First-principles data

| crystal | space group | system | theory | remark | result | measured |
|---|---|---|---|---|---|---|
| rhombohedral AuIrS2 | R-3m | - | WC | doubtful: it includes the strain energy of another functional's geometry | formation energy -0.3 eV/atom | - |
| monoclinic HfZr2S6 | C2/m | - | MACE-MPA-0+D3(BJ) (machine-learned potential) | - | formation energy -1.7 eV/atom | - |
| trigonal GaAlBP3 | P3m1 | at p = 16 GPa | rSCAN | - | volume 16 Å³/atom | - |
| LaNiGa3 | I-4m2 | - | rMS-RPBEl | - | formation energy -0.6 eV/atom | - |
| cubic BaSrAgBi | F-43m | at p = 4 GPa | r²SCAN | without LO-TO splitting | highest zone-center phonon frequency 112 cm-1 | - |
| orthorhombic LaPd2As2 | Fmmm | - | r²SCAN | - | density of states within about 0.4 eV of the Fermi level 0.325 states/eV per atom; highest zone-centre vibration of the computed cell 232.1 cm⁻¹ | - |
| zinc-blende indium(III) antimonide | - | biaxially strained by +3% in the (001) plane | WC | - | energy relative to the unstrained cell 9.440 meV/atom; mean in-plane stress, positive in tension 1.591 GPa | - |
| trigonal V3WGa2C2 | P3m1 | - | optB88-vdW | - | density of states within about 0.2 eV of the Fermi level 0.591 states/eV per atom | - |
| Rb2Au2Se3S | Amm2 | - | LDA | - | volume 27 Å³/atom | - |
| orthorhombic Al2Rh | Pmmm | - | r2SCAN+D3(BJ)-ATM+SOC | - | computed band gap 0.0 eV | - |
| VIrGe | F-43m | - | LDA | - | volume 16 Å³/atom | - |
| CsBaP | P4/nmm | - | PET-OMat-S+D3(BJ) (machine-learned potential) | - | volume 43 Å³/atom | - |
| trigonal niobium subcarbide | P-3m1 | biaxially strained by +1.6% in the (10-10) plane | r²SCAN | - | density of states within about 0.2 eV of the Fermi level 0.333 states/eV per atom; mean Fermi velocity 3.533 10⁵ m/s; energy relative to the unstrained cell 9.027 meV/atom; mean in-plane stress, positive in tension 6.238 GPa | - |
| trigonal CdZn2S2Se | P3m1 | - | HSEsol | - | computed smallest direct gap 2.150 eV | - |
| rhombohedral ScGeSbTe4 | R3m | biaxially strained by +3% in the (0001) plane | r2SCAN+SOC | doubtful: the gap is so narrow that the bands may be crossed or inverted | computed smallest direct gap 0.036 eV | - |
| trigonal Sc3Rh2 | P-3m1 | - | r²SCAN | - | density 5.808 g/cm³; mean distance to the nearest neighbour 2.743 Å; lattice constant a 4.457 Å; lattice constant c 5.662 Å; mean distance from the Rh site to its 11 nearest neighbours 2.876 Å | - |
| rhombohedral Ba3W2O9 | R-3m | - | SOGGA11 | - | mean electronic relative permittivity 4.630; long-wavelength refractive index (mean over directions) 2.152; birefringence (extraordinary less ordinary index) -0.153 | - |
| orthorhombic LaLuAg2Cu2Zn6 | Imm2 | - | GGA-PBEsol | - | lowest optical phonon at the zone centre (negative if imaginary) 54.60 cm⁻¹ | - |
| orthorhombic Au6LiAg | Cmmm | - | GGA-PBEsol | doubtful: it relaxed to a cell whose proportions differ from the given one's by over 8% | formation energy -0.2 eV/atom | - |
| hexagonal barium fluoride | - | - | GGA-PBEsol | - | formation energy -3.8 eV/atom | BaF2 (α): formation enthalpy -1208.8 kJ/mol, or -4.1761 eV/atom (single crystal, 298.15 K, solution calorimetry) |
| tetragonal Sc2Sn | I4/mmm | - | HSE | without LO-TO splitting | highest zone-center phonon frequency 223 cm-1 | - |
| GaS | Fmm2 | - | r2SCAN+rVV10 | - | volume 22 Å³/atom | GaS (P63/mmc): volume 21.57 Å³/atom (diffraction) |
| Ga4AlN4As | I-4m2 | at 20 GPa | HSE | - | computed band gap 0.0 eV | - |
| rhombohedral Sr4P2BrI | R-3m | - | PET-OMat-S (machine-learned potential) | without LO-TO splitting | highest zone-center phonon frequency 260 cm-1 | - |
| tetragonal NiCuAl2 | P4/mmm | - | r²SCAN | - | density of states within about 0.2 eV of the Fermi level 0.233 states/eV per atom; mean Fermi velocity 9.279 10⁵ m/s | - |
| rhombohedral SrCaNBr | R-3m | lattice parameters set to SrCaNI values | LDA | - | computed smallest direct gap 2.141 eV | - |
| rhombohedral Ni4Au | R-3m | at p = 2 GPa | CHGNet 0.3.0 (machine-learned potential) | without LO-TO splitting | highest zone-center phonon frequency 281 cm-1 | - |
| rhombohedral Ti2Nb2Ru | R-3m | - | HSE | - | volume 16 Å³/atom | - |
| tetragonal TiGaSb | P4/nmm | - | r2SCAN+SOC | - | density of states within about 0.4 eV of the Fermi level 0.742 states/eV per atom | - |
| RhNiAs | F-43m | - | r²SCAN | - | formation energy -0.3 eV/atom | - |
| orthorhombic GeSi2 | Imma | uniaxially strained by +1% along [010], zero transverse strain | r²SCAN | - | mean distance to the nearest neighbour 2.381 Å; shortest distance from Ge to its first shell of neighbours 2.414 Å; longest distance from Ge to its first shell of neighbours 2.438 Å | - |
| ScSb2Se2S2Br | C2/m | +2% uniaxial strain along [010], other dimensions held | rVV10 | without LO-TO splitting | highest zone-center phonon frequency 268 cm-1 | - |